Simulation summary

Measurements on unstrained FeSi2 (beta (orthorhombic), Cmce) find a band gap of 0.81 eV (single crystal, 4 K, optical transmission). At the PBEsol0 level, FeSi2 (Cmce, No. 64) ((100) plane strained biaxially by +1.5%) shows a calculated band-gap energy of 2.3 eV.

According to PBEsol, In3Ga4AlAs8 (Pm, No. 6) ((010) plane strained biaxially by +2%) has a calculated band-gap energy of 0.0 eV.

According to HSE06, Sr2GeTe4 (P2_1/m, No. 11) has a calculated band-gap energy of 0.9 eV.

At the GW (G0W0 from HSE06) level, SiSb4Se7 (P-3m1, No. 164) (remark: doubtful) shows a calculated band-gap energy of 0.3 eV.

At the r²SCAN+rVV10 level, titanite-type CaGe2O5 (C2/c) (+1.2% biaxial strain in the (100) plane) shows a calculated band-gap energy of 3.1 eV.

At the r2SCAN level, ZrW3Si2 (Fmm2, No. 42) shows a calculated band-gap energy of 0.0 eV.

At the WC level, Ba4WSnO8 (P4/mmm) shows a calculated band-gap energy of 0.0 eV.

According to LDA, YSc2Al2N5 (C2/m) (+0.5% biaxial strain in the (001) plane) has a calculated band-gap energy of 0.7 eV.

At the r2SCAN level, Zr4Pt4SnGeSi2 (Pm, No. 6) (+2.4% [001] uniaxial strain) shows a calculated band-gap energy of 1.2 eV.

At the HISS level, AgZnBi (C2/m, No. 12) shows a calculated band-gap energy of 0.0 eV.

When unstrained NbN (phase not stated) is measured, the band gap is 0 eV (a metal, no gap). At the PBEsol+DMFT level, WC-type NbN (P-6m2, No. 187) (shear strain of +3% between the [0001] and [11-20] directions) shows a calculated band-gap energy of 0.0 eV.

At the GW (G0W0 from r²SCAN) level, SnIBr2 (C2/m, No. 12) (-3% (001) biaxial strain, out-of-plane dimension fixed) shows a calculated band-gap energy of 4.1 eV.